{"compound": "Ge5Si10C", "space_group": "P3m1", "system": "+2% biaxial strain in the (0001) plane, other dimensions held", "method": "HSE06", "density of states within about 0.4 eV of the Fermi energy [states/eV per atom]": 0.029}
{"compound": "Al7Co2Ni3Pt2", "space_group": "P4/mmm, no. 123", "method": "PBEsol", "density of states within about 0.4 eV of the Fermi energy [states/eV per atom]": 0.455}
{"compound": "Co3Ga4Pt", "space_group": "R3, no. 146", "system": "spins ferromagnetic", "method": "SOGGA", "density of states within about 0.4 eV of the Fermi energy [states/eV per atom]": 0.812, "near-E_F spin polarization [%]": -31.91, "largest atomic spin magnetic moment [Bohr magnetons]": 0.690}
{"compound": "AlN2Nb3", "space_group": "P63/mmc, no. 194", "system": "-1% biaxial strain in the (0001) plane", "method": "r2SCAN+SOC", "density of states within about 0.4 eV of the Fermi energy [states/eV per atom]": 0.603, "strain energy [meV/atom]": 2.955, "average in-plane normal stress (+ tensile, − compressive) [GPa]": -3.069}
{"compound": "Lu6O12Ta", "space_group": "R-3, no. 148", "system": "-1% biaxial strain in the (0001) plane", "method": "PBEsol", "density of states within about 0.4 eV of the Fermi energy [states/eV per atom]": 0.459, "strain energy [meV/atom]": 2.978, "average in-plane normal stress (+ tensile, − compressive) [GPa]": -3.512}
{"compound": "MnNiRhTa", "space_group": "I-4m2, no. 119", "system": "+1.5% uniaxial strain along [001]", "method": "AM05", "density of states within about 0.4 eV of the Fermi energy [states/eV per atom]": 0.856, "largest atomic spin magnetic moment [Bohr magnetons]": 2.309}
{"compound": "C6MoSi2Ta2W", "space_group": "Cm, no. 8", "system": "+2.4% biaxial strain in the (001) plane, other dimensions held", "method": "HISS", "density of states within about 0.4 eV of the Fermi energy [states/eV per atom]": 0.254, "strain energy [meV/atom]": 23.64, "average in-plane normal stress (+ tensile, − compressive) [GPa]": 12.36}
{"compound": "Ag10Au2GaIn3", "space_group": "Pmmm, no. 47", "system": "on the lattice of Ag10Au2In3Bi", "method": "PBEsol", "remark": "doubtful", "density of states within about 0.4 eV of the Fermi energy [states/eV per atom]": 0.362}
{"compound": "Cu4O3", "space_group": "I41/amd, no. 141", "system": "-1.5% uniaxial strain along [100]", "method": "r2SCAN", "density of states within about 0.4 eV of the Fermi energy [states/eV per atom]": 0.169, "near-E_F spin polarization [%]": -8.51, "largest atomic spin magnetic moment [Bohr magnetons]": 0.629, "strain energy [meV/atom]": 1.140, "uniaxial normal stress (compression negative) [GPa]": -2.069, "expt.": "unstrained Cu4O3 (I41/amd): ordered moment 0.46 μB (single crystal, for Cu, single-crystal neutron diffraction)"}
{"compound": "Nb11W", "space_group": "Immm, no. 71", "system": "at 20 GPa", "method": "r2SCAN+SOC", "density of states within about 0.4 eV of the Fermi energy [states/eV per atom]": 1.169}
{"compound": "Nb7Ni", "space_group": "R-3m, no. 166", "system": "-1% uniaxial strain along [11-20]", "method": "HSE06", "density of states within about 0.4 eV of the Fermi energy [states/eV per atom]": 0.742, "strain energy [meV/atom]": 0.860, "uniaxial normal stress (compression negative) [GPa]": -1.458}
{"compound": "Nb3Cr5C4", "space_group": "P4mm", "system": "spins ferromagnetic", "method": "PBEsol", "density of states within about 0.4 eV of the Fermi energy [states/eV per atom]": 0.604, "near-E_F spin polarization [%]": 17.53, "largest atomic spin magnetic moment [Bohr magnetons]": 1.711}
{"compound": "AgAu7CuSn2", "space_group": "Cm", "method": "PBEsol", "density of states within about 0.4 eV of the Fermi energy [states/eV per atom]": 0.319}
{"compound": "NiPt2Zn", "space_group": "I4/mmm, no. 139", "system": "spins ferromagnetic", "method": "HSE06", "density of states within about 0.4 eV of the Fermi energy [states/eV per atom]": 0.211, "near-E_F spin polarization [%]": -4.60, "largest atomic spin magnetic moment [Bohr magnetons]": 1.329}
{"compound": "CN5NbTaW4", "space_group": "Pm, no. 6", "method": "PBEsol", "density of states within about 0.4 eV of the Fermi energy [states/eV per atom]": 0.358}
{"compound": "Fe3MnNi8", "space_group": "Fmmm, no. 69", "system": "+3% shear strain between [001] and [010]", "method": "PBEsol", "density of states within about 0.4 eV of the Fermi energy [states/eV per atom]": 1.036, "near-E_F spin polarization [%]": -27.05, "largest atomic spin magnetic moment [Bohr magnetons]": 2.859, "strain energy [meV/atom]": 4.355, "tangential stress [GPa]": 4.344}